Computed values

r2SCAN+rVV10 predicts that CuPdTe3 in P-3m1 has a mean atomic volume of 24.3 Å³ per atom.
r²SCAN predicts that Ti6Fe7Zn5 in R-3m (no spin) has a mean atomic volume of 13.0 Å³ per atom.
HSE predicts that KCaGd2Y3O5Cl6 in Cm has a mean atomic volume of 23.5 Å³ per atom.
r²SCAN predicts that In2SiO3 in Pmma has a mean atomic volume of 17.6 Å³ per atom.
r2SCAN+rVV10 predicts that Al2Sn2O5 in Ccc2 has a mean atomic volume of 16.2 Å³ per atom.
r²SCAN predicts that Nd2Tb4O8(O2) in P21/c has a mean atomic volume of 15.1 Å³ per atom.
r2SCAN+rVV10 predicts that TeF4 in P212121 has a mean atomic volume of 14.2 Å³ per atom. In the lab, it shows a volume of 16.07 Å³/atom (diffraction).
r²SCAN gives Ta5B3 in Cmcm a mean atomic volume of 13.0 Å³ per atom.
r²SCAN gives MnPdGe2 in P21/m a mean atomic volume of 16.0 Å³ per atom.
r²SCAN gives BaMgGe in P4/nmm a mean atomic volume of 28.8 Å³ per atom. When it is measured, the volume is 28.42 Å³/atom (diffraction).
r²SCAN gives Sr2In3N2 in Immm a mean atomic volume of 21.1 Å³ per atom.
r²SCAN predicts that RbKAgO(NO3) in P-1 has a mean atomic volume of 19.0 Å³ per atom.